{"formula": "ordered Mg0.5Zn0.5O", "sg": "P4/mmm, No. 123", "xc": "MS2", "hole mass (harmonic mean over directions) [m_e]": 0.740}
{"formula": "Al3RuPtRh", "sg": "P4mm, No. 99", "xc": "PBEsol", "remark": "without LO-TO splitting", "highest zone-center phonon [cm-1]": 403}
{"formula": "delta-TiH2", "sg": "Fm-3m", "expt.": "volume 7.42 Å³/atom (diffraction)", "xc": "r²SCAN", "volume [Å³/atom]": 7.1}
{"formula": "TaHfN2", "sg": "P-6m2, No. 187", "xc": "PBEsol", "lowest optical phonon at the zone centre (negative if imaginary) [cm⁻¹]": 116.6, "resistivity from phonons at 300 K (in the basal plane) [μΩ cm]": 30.81, "resistivity from phonons at 300 K (along c) [μΩ cm]": 13.41, "electron-phonon coupling constant λ": 0.419, "electrons' mean free path at 300 K [nm]": 6.785}
{"formula": "ordered Mg0.75Cd0.25Se", "sg": "P-43m, No. 215", "xc": "PET-OMat-S+D3(BJ) (machine-learned potential)", "formation energy [eV/atom]": -1.06}
{"formula": "hcp Re", "sg": "P63/mmc", "case": "at 4 GPa", "xc": "EAM (force field)", "remark": "without LO-TO splitting", "highest zone-center phonon [cm-1]": 252}
{"formula": "Be2C", "sg": "Fm-3m", "case": "+0.8% uniaxial strain along [111]", "xc": "PBEsol", "computed band gap [eV]": 1.06}
{"formula": "CaMgGe", "sg": "F-43m", "xc": "PET-OMAD-S (machine-learned potential)", "shear modulus (Hill average) [GPa]": 26.64, "Young's modulus (Hill average) [GPa]": 66.93, "highest zone-centre vibration of the computed cell [cm⁻¹]": 264.1, "energy of mixing from Mg2Ge and Ca2Ge in the Fm-3m structure [meV/atom]": -66.37, "Poisson's ratio (Hill average)": 0.256, "longitudinal speed of sound in a polycrystal [km/s]": 5.202}
{"formula": "hexagonal MoP", "xc": "PBEsol", "elastic constant C13 [GPa]": 167.7, "elastic constant C33 [GPa]": 517.2, "elastic constant C44 [GPa]": 183.8, "Poisson's ratio (Hill average)": 0.246, "longitudinal speed of sound in a polycrystal [km/s]": 7.617, "transverse speed of sound in a polycrystal [km/s]": 4.422}
{"formula": "Ti2CGe MAX phase", "xc": "r²SCAN", "density of states within about 0.2 eV of the Fermi level [states/eV per atom]": 0.384}
{"formula": "KF", "sg": "Fm-3m", "case": "at 10 GPa", "expt.": "KF (Fm-3m) at ambient pressure: volume 19.11 Å³/atom (diffraction)", "xc": "rSCAN", "volume [Å³/atom]": 15.6}
{"formula": "CaCl2", "sg": "Fm-3m, No. 225", "case": "on the lattice of SrCl2", "expt.": "unstrained CaCl2 (Pnnm): band gap 10.5 eV (single crystal, XPS and quantum yield)", "xc": "HSE06@PBE", "computed band gap [eV]": 6.15}
{"formula": "NbRuN", "sg": "P4/nmm, No. 129", "xc": "PBEsol", "volume [Å³/atom]": 12.4}
{"formula": "L12 PbPd3", "xc": "PBEsol", "remark": "doubtful: the average over energy may be far from the value at the Fermi level itself, and can even change the other way", "density of states within about 0.2 eV of the Fermi level [states/eV per atom]": 0.329}
{"formula": "ZrC2", "sg": "P6/mmm, No. 191", "xc": "PET-OMat-S (machine-learned potential)", "volume [Å³/atom]": 10.0}
{"formula": "ordered Ga0.5Al0.5N", "sg": "P3m1, No. 156", "case": "+2% biaxial strain in the (11-20) plane", "xc": "SevenNet-0 (machine-learned potential)", "volume [Å³/atom]": 11.5}
{"formula": "D019 AlTi3", "case": "at 1.5 GPa", "xc": "PBEsol", "change in volume [%]": -1.178}
{"formula": "Al4Sr", "sg": "I4/mmm, No. 139", "xc": "r²SCAN", "volume [Å³/atom]": 22.1}
{"formula": "tetragonal PtS", "expt.": "volume 18.36 Å³/atom (diffraction)", "xc": "LDA", "volume [Å³/atom]": 18.0}
{"formula": "W2PbBaO8", "sg": "I-4, No. 82", "xc": "rSCAN", "electron effective mass [m_e]": 1.16}
{"formula": "LaTe", "sg": "Fm-3m", "case": "on the lattice of InTe", "expt.": "unstrained LaTe (NaCl type, Fm-3m): band gap 0 eV (a metal, no gap)", "xc": "AM05", "computed band gap [eV]": 0.00}
{"formula": "D022 Al3V", "xc": "AM05", "mean Fermi velocity [10⁵ m/s]": 2.201}
{"formula": "BiLi2Na", "sg": "Fm-3m, No. 225", "case": "on the lattice of NaLi2Sb", "xc": "LDA", "electron effective mass [m_e]": 0.25}
{"formula": "PbCd3F8", "sg": "Pm-3m, No. 221", "xc": "PBEsol", "birefringence (extraordinary less ordinary index)": 0.000}